DFT results

Calculations on Li2VHO2 in P-3m1 with r2SCAN yield a calculated direct gap E_g^dir of 0.69 eV. With HSEsol, we obtain for thallium bismuth bromide (TlBi2Br7) in P-1 a calculated direct gap E_g^dir of 3.57 eV, a calculated E_g (with SOC) of 2.69 eV, a density of 5.76 g/cm³ and an energy above the lowest-energy combination of other phases of 12 meV per atom. With HSE06, we obtain for Cu2BeSiS4 in I-4 a calculated direct gap E_g^dir of 3.01 eV. Calculations on Si(NH3)H4 in R3m with HSE06 yield a calculated direct gap E_g^dir of 6.30 eV. Calculations on Rb2PoI6 in I4/m with HSE06 yield a calculated direct gap E_g^dir of 2.62 eV. Calculations on β-Cu2HgI4 in I-42m with HSEsol yield a calculated direct gap E_g^dir of 1.88 eV, a density of 6.17 g/cm³ and an energy above the lowest-energy combination of other phases of -4 meV per atom. Measurements on Cu2HgI4 (I-42m) find a density of 6.116 g/cm³ (tetragonal (red)). Measurements on Cu2HgI4 (I-42m) find a band gap of 1.96 eV (film, optical measurement). Calculations on lithium silver arsenide (Li2AgAs) in F-43m with HSE06 yield a calculated direct gap E_g^dir of 0.33 eV. Calculations on barium strontium iridium hydride (BaSrIrH5) in P-4m2 with HSE06 yield a calculated direct gap E_g^dir of 1.12 eV. With HSE06, we obtain for lead palladium fluoride (PbPdF4) in I4/mcm a calculated direct gap E_g^dir of 3.40 eV, a density of 6.77 g/cm³ and an energy above the lowest-energy combination of other phases of -16 meV per atom. In the lab, PbPdF4 (I4/mcm) shows a density of 6.92 g/cm³ (KBrF4 type, X-ray). With r2SCAN+rVV10, we obtain for sodium copper nickel fluoride (NaCuNiF6) in R-3 a calculated direct gap E_g^dir of 0.58 eV. With HSE06, we obtain for ordered RbMg0.5Cd0.5F3 in P4/mmm a calculated direct gap E_g^dir of 7.50 eV. With HSE06, we obtain for copper cadmium selenide (Cu2Cd3Se4) in P-4m2 a calculated direct gap E_g^dir of 0.32 eV.